MgPt6Ag (space group Fm-3m)
functional: SG4
wavenumber of the lowest-lying optical phonon at the Brillouin zone centre (negative if imaginary): 93.14 cm⁻¹

HgCd3S4 (space group P-4m2)
functional: HSE06@PBE
theoretical minimum direct band gap: 1.567 eV

ordered In2As0.5P0.5Bi (space group I-4)
functional: PET-MAD-S 1.6+D3(BJ) (machine-learned potential)
transverse wave speed cT in a polycrystalline solid: 1.872 km s⁻¹
Debye temperature from elastic wave velocities: 197.0 K

W3Te (space group Pm-3n)
functional: DFT (LDA)
electronic density of states near the Fermi level (within about 0.2 eV): 0.660 states/eV per atom

SrSnS2 (space group Cm)
functional: hybrid DFT (HSE06)
average of the 6 shortest interatomic distances from the S site: 3.004 angstrom

ordered In0.2Al0.8P0.8Sb0.2 (space group R3m), ε = +3% along [11-20], all other strain components zero
functional: DFT (r2SCAN)
remark: without LO-TO splitting
ω_max(Γ): 455 cm⁻¹

Sc2PtCuAl4 (space group Amm2)
functional: r²SCAN+SOC
electronic density of states near the Fermi level (within about 0.2 eV): 0.276 states/eV per atom

Ag2CdPbS4 (space group I-42m)
functional: PET-MAD-S 1.6+D3(BJ) (machine-learned potential)
atomic volume: 25 Å^3/atom

Li3Tl (space group Fm-3m)
functional: SCAN
atomic volume: 18 Å^3/atom
experimental value: volume = 18.55 Å³/atom (diffraction)

Ti6Al2C (space group P4/mmm)
functional: DFT-PBEsol
atomic volume: 15 Å^3/atom

Al2TeSe4 (space group I4/m)
functional: DFT-PBEsol
atomic volume: 25 Å^3/atom

Sc2CuAg2 (space group I4/mmm)
functional: hybrid DFT (HSE06)
theoretical VBM–CBM gap: 0.0 eV

KLiMgTe2 (space group P3m1)
functional: PET-OMAD-S+D3(BJ) (machine-learned potential)
wavenumber of the lowest-lying optical phonon at the Brillouin zone centre (negative if imaginary): 60.71 cm⁻¹

WGe2 (space group I4/mmm), +0.5% uniaxial strain along [110]
functional: PET-MAD-S 1.6 (machine-learned potential)
wavenumber of the lowest-lying optical phonon at the Brillouin zone centre (negative if imaginary): 162.8 cm⁻¹

HfLuB4 (space group Pmmm)
functional: DFT-PBEsol
theoretical VBM–CBM gap: 0.0 eV

CsInS2 (space group I-4m2)
functional: DFT-PBEsol
atomic volume: 29 Å^3/atom

TaAs (tantalum arsenide) (space group Immm)
functional: hybrid DFT (HSE06)
electronic density of states near the Fermi level (within about 0.2 eV): 0.424 states/eV per atom
Fermi velocity averaged over the Fermi surface: 5.869 10⁵ m/s

Sn2O3 (tin sesquioxide) (space group R-3), (0001)-plane biaxial strain: -1.2%
functional: r²SCAN+rVV10
atomic volume: 17 Å^3/atom

InGa3As3N (space group Pm)
functional: PET-OMat-S (machine-learned potential)
wavenumber of the lowest-lying optical phonon at the Brillouin zone centre (negative if imaginary): 47.91 cm⁻¹

ordered In0.4Al0.6P0.4Sb0.6 (space group R3m)
functional: mBEEF
remark: doubtful: the gap is so narrow that the bands may be inverted
reciprocal of the direction-averaged inverse hole effective mass: 0.172 m₀

Y6Pt3AlGa2 (space group C2)
functional: PET-OMat-S (machine-learned potential)
formation energy from the elements: -0.9 eV atom⁻¹

zinc-blende magnesium selenide, (111)-plane biaxial strain: -1.2%
functional: DFT (r2SCAN)
theoretical VBM–CBM gap: 3.3 eV
experimental value: unstrained MgSe (zincblende, F-43m): band gap = 4.0 eV

CrB-type YGe (space group Cmcm), -1.6% biaxial strain in the (001) plane
functional: hybrid DFT (HSE06)
remark: without LO-TO splitting
ω_max(Γ): 225 cm⁻¹

RhTeS2 (space group C2/m)
functional: DFT (r2SCAN)
cell parameter a: 6.196 angstrom
b: 3.565 angstrom
unit-cell parameter c: 7.918 angstrom
crystal density: 5.776 g cm⁻³
average distance from each atom to its closest neighbor: 2.445 angstrom
conventional unit cell angle β: 104.4 °